Calculated properties

- monoclinic NbTe2 (C2/m), -1.5% biaxial strain in the (100) plane, other dimensions held: BLYP calculated band gap 0.00 eV; vs expt.: unstrained NbTe2 (C2/m): band gap 0 eV (a metal, no gap)
- AlAs2GaN4 (#82), on the lattice of AlIn2GaN4: TASK density of states within about 0.2 eV of the Fermi level 0.165 states/eV per atom